Computed values

BaYAgS2Se (Cmcm), neutral Ba interstitial, 36-atom cell by MVS → calculated widest gap near the Fermi level 1.873 eV, calculated gap between filled and empty levels 0.000 eV
HfTi$_{2}$C$_{3}$(110) slab (No. 139), 13.3 Å thick film by HSE06 (remark: doubtful: it includes the strain energy of another functional's geometry) → surface energy 1.68 J/m2
Ga2Al2NP3 (P3m1), (11-20) surface, 7.3 Å film by PBEsol+D3 → electron affinity 3.69 eV
InGa$_{4}$As$_{2}$Sb$_{3}$ (No. 160) by HSE06 (remark: doubtful: it includes the strain energy of another functional's geometry) → formation energy -0.30 eV/atom
SrAu$_{8}$Ag$_{3}$ (No. 8), Zn on the Ag site (next to 3 Ag, 12 Au and 1 Sr), substitution level 1/9 by AM05 (remark: doubtful: it includes the strain energy of another functional's geometry) → substitution energy 0.41 eV
Mg$_{2}$LaAu$_{4}$Zn(10$\bar{1}$0) slab (No. 166), 5.2 Å thick film by HSE06 (remark: doubtful: it includes the strain energy of another functional's geometry) → surface energy 0.93 J/m2
Ti$_{3}$Mo$_{3}$Ge$_{2}$Si(10$\bar{1}$0) slab (No. 189), 6.0 Å thick film by r2SCAN → work function 4.17 eV
CaMnF6 (C2/m), (100) surface, 3.9 Å film by r2SCAN → surface energy 0.40 J/m2
rhodium metal (Rh) (No. 166), (0001) facet, 4.4 Å thick film by rMS-RPBEl → work function 5.02 eV [measured: Rh (Fm-3m): work function = 4.98 eV (thermionic)]
Mo$_{4}$CoNi$_{3}$Ge$_{4}$ (No. 6) by PBEsol → formation energy -0.24 eV/atom
Y4Al2O (I4/mmm), (100) surface, 9.1 Å film by r2SCAN+rVV10 → surface energy 1.31 J/m2
Sr2RuH6 (Fm-3m) by PBEsol → calculated band gap 2.13 eV
CoPt2 (I41/amd), (001) surface, 11.4 Å film by r2SCAN+rVV10 (remark: doubtful: it includes the strain energy of another functional's geometry) → surface energy 2.72 J/m2
orthorhombic CuGeO3 (Pmma) by HSE06+D3(BJ) → calculated band gap 3.34 eV [measured: band gap = 3.5 eV (orthorhombic chain germanate, optical absorption)]
Ga$_{4}$N$_{3}$P, (11$\bar{2}$0)-oriented slab, with a thickness of about 8 Å, orientation given in the ordered crystal's own axes by PBEsol → lattice constant a 5.761 Å, lattice constant b 11.27 Å, mean distance to the nearest neighbour 1.963 Å, height between the outermost atoms 8.149 Å
Ca$_{6}$Zn$_{5}$Sn(100) slab (No. 71), 7.7 Å thick film by r2SCAN+D3(BJ) → surface energy 0.89 J/m2
SrLaNiO$_{4}$(100) slab (No. 107), 9.5 Å thick film by HSE12 → magnetic moment 0.14 μB/atom
α-ZrI2 (P21/m), sheet, 1 layer by HSE12 → electron affinity 3.57 eV
Y4ScAs5 (I4/m), Ti substituting for Sc, 1 in 4 by r2SCAN+SOC (remark: doubtful: it includes the strain energy of another functional's geometry) → substitution energy 1.71 eV
FeCo$_{4}$Ni$_{8}$(100) slab (No. 12), 3.9 Å thick film by AM05 → work function 3.91 eV
Mn$_{4}$NiAuN$_{2}$(11$\bar{2}$0) slab (No. 187), 5.6 Å thick film by HSE06 (remark: doubtful: it includes the strain energy of another functional's geometry) → surface energy 1.26 J/m2
CdSn$_{4}$Se$_{5}$(100) slab (No. 87), 9.3 Å thick film by PBEsol → calculated smallest direct gap 0.745 eV
CsH4AlO2F4 (C2/c), neutral H interstitial, 24-atom cell by DD-r2SCANH → calculated widest gap near the Fermi level 8.367 eV, calculated gap between filled and empty levels 8.367 eV, net spin moment of the cell 1 μB, largest spin moment on one atom 0.760 μB
PdAg$_{3}$(100) slab (No. 59), 7.0 Å thick film by r2SCAN → mean distance to the nearest neighbour 2.824 Å, distance between the film's outermost nuclei 4.691 Å, shortest distance between two atoms 2.801 Å
Cs$_{5}$CuSb$_{2}$ (No. 166), neutral Sb on the Cu site, supercell of 32 atoms by optPBE-vdW → calculated widest gap near the Fermi level 0.715 eV, calculated gap between filled and empty levels 0.715 eV
WPd2Ag (P4/mmm), (110) surface, 7.9 Å film by MS1 → work function 4.45 eV
MnIr3 (Pm-3m), (111) surface, 8.7 Å film by BEEF-vdW → work function 5.38 eV
ordered CuIn$_{1.5}$Ga$_{0.5}$ (No. 115), Ag on the In site (site 2 of 3), substitution level 1/12 by HSE06 (remark: doubtful) → substitution energy 0.22 eV
Pd$_{7}$CuP$_{2}$ (No. 139) by PBEsol → elastic constant C44 55.01 GPa, Poisson's ratio (Hill average) 0.357, longitudinal speed of sound in a polycrystal 5.169 km/s, transverse speed of sound in a polycrystal 2.437 km/s, elastic Debye temperature 335.2 K
B19 TiAu(100) slab (No. 51), 4.6 Å thick film by HSE12s → calculated band gap 0.00 eV
Pb3Sn3SeTe5 (P2/m), (110) surface, 3.9 Å film by LDA → work function 4.37 eV
ordered SrGa$_{1.5}$Al$_{0.5}$ (No. 187), neutral Sr vacancy defect, supercell of 24 atoms by r2SCAN → mean outward shift of the defect site's first shell of neighbours -0.009 Å, largest shift of a host atom 0.068 Å